Simulation summary

When SOD-MgO is calculated with PBE0, the calculated direct band gap is 5.197 eV. In experiments on MgO (rock-salt, Fm-3m), the band gap is 8.0 eV (approximate value).
We ran MACE-MPA-0+D3(BJ) (machine-learned potential) on InS (R3m) (on the lattice of InSe) and found that its lowest zone-center optical phonon frequency (negative if imaginary) is 48.80 cm-1.
We ran revPBE on Ga2AlP2Sb (Imm2) and found that its electron band mass is 0.17 m0.
We ran LDA (VWN) on a freestanding sheet of PtSe2 (+0.5% uniaxial strain in its plane, at right angles to a shortest lattice vector) and found that its hole eff. mass (directional harmonic avg.) is 3.398 m0.
We ran DFT (PBE) on cubic antiperovskite Na3OI (+2.4% biaxial strain in the (001) plane, other dimensions held) (remark: without LO-TO splitting) and found that its highest-frequency Γ mode without LO–TO splitting is 295 cm-1.
We ran DFT (PBE) on YAlO3 (I4/mcm) (at 2 GPa) and found that its cell volume per atom is 10.2 Å^3/atom. Measurements on YAlO3 (P63/mmc) at ambient pressure find a volume of 12.34 Å³/atom (diffraction).
We ran PET-OMAD-S (machine-learned potential) on K3Sb (P63/mmc) (at 4.5 GPa) (remark: without LO-TO splitting) and found that its highest-frequency Γ mode without LO–TO splitting is 182 cm-1.
When eta-AuSn4 (Ccce) is calculated with DFT (PBEsol), the cell volume per atom is 24.8 Å^3/atom. Experiment gives AuSn4 (Aea2) a volume of 24.84 Å³/atom (diffraction).
We ran DFT (PBEsol) on Pb2FeNbO6 (P4/mmm) (+1.6% biaxial strain in the (001) plane, other dimensions held) (remark: doubtful) and found that its strain-induced change in total energy is 6.717 meV atom⁻¹ and its mean in-plane stress σ∥ (positive = tensile) is 5.693 GPa.
We ran DFT (PBE) on TiTa2NbRu4 (Cmmm) and found that its a-axis lattice constant is 6.615 Å, its b lattice parameter is 8.701 Å, its lattice parameter c is 4.349 Å, its volumetric mass density is 12.04 g/cm3, its average nearest-neighbor distance ⟨dNN⟩ is 2.701 Å and its d_min(Ru–first shell) is 2.648 Å.
When GeSi5 (C2/m) is calculated with DFT (PBEsol), the a-axis lattice constant is 20.11 Å, the b lattice parameter is 3.878 Å, the lattice parameter c is 6.704 Å, the volumetric mass density is 2.869 g/cm3, the average nearest-neighbor distance ⟨dNN⟩ is 2.358 Å and the conventional unit-cell parameter β is 109.4 degrees.
We ran RPBE on VN (Fm-3m) and found that its cell volume per atom is 8.9 Å^3/atom. As measured, it has a volume of 8.82 Å³/atom (293 K, diffraction).
When IrPtSi2 (P21/m) (+1.5% biaxial strain in the (001) plane) is calculated with DFT (PBE), the d_max from Ir to its first coordination shell is 3.016 Å and the (001) out-of-plane strain is -1.243 %.
We ran DFT-LDA on a freestanding sheet of InTe and found that its calculated energy band gap is 1.24 eV.
We ran DFT (PBEsol) on ZrSnSe4 (Imma) and found that its DOS within ~0.4 eV of EF is 0.292 states/eV per atom.
When Sb4SeS (P3m1) is calculated with DFT-LDA (remark: doubtful: it includes the strain energy of another functional's geometry), the formation enthalpy is -0.10 eV atom⁻¹.